Compound	Symmetry	Case	Functional	Remark	Result	measured
Nb-Co-Sn compound NbCoSn	#119	O_i^0 center, 24-atom supercell at -1.5% equibiaxial strain parallel to (001), pure elements as reservoirs	GGA-PBEsol	-	defect formation enthalpy ΔHf -0.49 eV	-
GaInNSb	#160	Ga_i^0 center, 28-atom simulation cell	GGA-PBEsol	-	max. displacement of host atoms 1.928 Å	-
B31 rhodium monogermanide	-	Rh_Ge^0 center, 32-atom simulation cell	GGA-PBEsol	-	electronic DOS in a window of about ±0.4 eV centered on the Fermi energy 0.531 states/eV per atom	-
Hf3ZrO8	Amm2	neutral Hf vacancy (site 2 of 2), 24-atom cell, from the pure elements	revPBE	doubtful: it includes the strain energy of another functional's geometry	defect formation enthalpy ΔHf 16.26 eV	-
nickel monosilicide (NiSi)	#59	(010) slab, 11.5 Å thick film	GGA-PBEsol	-	surface energy σ 1.93 J m⁻²	-
scandium indium gallium nitride Sc3InGa4N8	#1	-	SCAN	doubtful: it includes the strain energy of another functional's geometry	mixing enthalpy with respect to Cm InGaN2 and Cm ScGaN2 8.460 meV per atom	-
monoclinic gallium sesquisulfide	#9	(010) slab, 6.4 Å thick film	GGA-PBEsol	-	average nearest-neighbour interatomic distance 2.265 Å; slab thickness between the outermost nuclei 5.038 Å; minimum nearest-neighbour distance 2.198 Å	-
ThCr2Si2-type Zn2BaP2	-	-	GGA-PBEsol	-	electronic DOS in a window of about ±0.4 eV centered on the Fermi energy 0.091 states/eV per atom	-
GeBi2Te4	R-3m	-	rev-vdW-DF2	-	length of lattice vector a 4.362 Å; lattice constant c 41.41 Å; volumetric mass density 7.306 g/cm³; average nearest-neighbour interatomic distance 3.050 Å; average spacing between neighboring layers 13.80 Å	a = 4.322 Å (trigonal), density 7.54 g/cm³ (hexagonal, experimental density)
tantalum molybdenum nitride TaMoN2	#156	H_i^0 center, 32-atom simulation cell	GGA-PBE	-	electronic DOS in a window of about ±0.4 eV centered on the Fermi energy 0.311 states/eV per atom	-
yttrium indium nitride YInN2	#166	(11-20) slab, 5.2 Å thick film	GGA-PBE	-	average nearest-neighbour interatomic distance 2.247 Å; slab thickness between the outermost nuclei 3.363 Å; minimum nearest-neighbour distance 2.227 Å	-
yttrium hafnium oxide Y2HfO5	#63	(001) slab, 10.9 Å thick film	HSE06@PBE	-	theoretical bandgap 4.53 eV	-
gupeiite (triiron silicide)	-	(110) slab, 4.0 Å thick film	LDA	-	vacuum work function 4.63 eV	-
lithium hexafluoroaurate (LiAuF6)	#148	-	HSE06	-	theoretical largest energy gap near the Fermi level 4.291 eV; theoretical electronic gap between occupied and empty levels 4.291 eV	-
indium aluminum oxide InAlO3	#160	(11-20) slab, 9.7 Å thick film	r²SCAN	-	CBM depth below vacuum 4.02 eV	-
BiSbSeTe2	#8	-	PBE0	-	theoretical bandgap 0.85 eV	-
PdTe2	P-3m1	(11-20) surface, 6.1 Å film	r²SCAN	-	vacuum work function 4.91 eV	-
Ge2SnSiO8	#1	Si_Ge^0 center (site 1 of 2), pure-element reservoirs, 36-atom supercell	GGA-PBEsol	doubtful	defect formation enthalpy ΔHf -3.52 eV	-
tungsten mononitride (WN)	#194	H_i^0 center, N-rich limit, 36-atom supercell	LAK	doubtful: it includes the strain energy of another functional's geometry	defect formation enthalpy ΔHf 2.26 eV	-
MoSSe	Pnma	-	HSE06@PBE	-	theoretical bandgap 1.35 eV	MoSSe (P3m1): band gap 1.96 eV (film, 1 layer, 13 K, scanning tunnelling spectroscopy)
TaSiC2	R3m	(11-20) surface, 4.8 Å film	GGA-PBEsol	-	electronic DOS in a window of about ±0.2 eV centered on the Fermi energy 0.283 states/eV per atom	-
ThB6	Pm-3m	(311) surface, 4.9 Å film	r²SCAN	-	surface energy σ 2.27 J m⁻²	-
titanium ruthenium silicide TiRuSi	#62	(001) slab, 3.6 Å thick film	r²SCAN	-	vacuum work function 3.96 eV	-
PtSnS2Se2	#6	2D form, 1 ML	PBE+D3(BJ)	-	theoretical bandgap 0.87 eV	-
face-centered cubic gold	-	(111) slab, 7.1 Å thick film	PBEsol+D3(BJ)	-	vacuum work function 5.34 eV	work function 5.31 eV ((111) face)
NbTi2CN2	#71	(001) slab, 13.7 Å thick film	SevenNet-l3i5 (machine-learned potential)	-	surface energy σ 2.09 J m⁻²	-
Bi2Te2S	#166	2D form, N = 2 layers	PBE+D3(BJ)	-	electron band mass 0.08 m₀	-
ordered Ge0.75Si0.25O2	#71	V_O^0 center (site 2 of 3), pure-element reservoirs, 36-atom supercell	r²SCAN	-	defect formation enthalpy ΔHf 5.07 eV	-
yttrium monoaluminate (YAlO3)	#167	(11-20) slab, 5.3 Å thick film	GGA-PBEsol	-	CBM depth below vacuum 2.41 eV	-
chalcopyrite ZnGeAs2	I-42d	neutral Zn vacancy, 32-atom cell, from the pure elements	GGA-PBEsol	-	defect formation enthalpy ΔHf 1.93 eV	-
zirconium niobium carbide ZrNb3C4	#166	N_C center (next to 6 Nb), 1 in every 16 substituted	GGA-PBEsol	-	electronic DOS in a window of about ±0.4 eV centered on the Fermi energy 0.312 states/eV per atom	-
Hf-Bi-Zn compound HfBiZn	#123	-	r²SCAN	-	electronic DOS in a window of about ±0.2 eV centered on the Fermi energy 0.570 states/eV per atom	-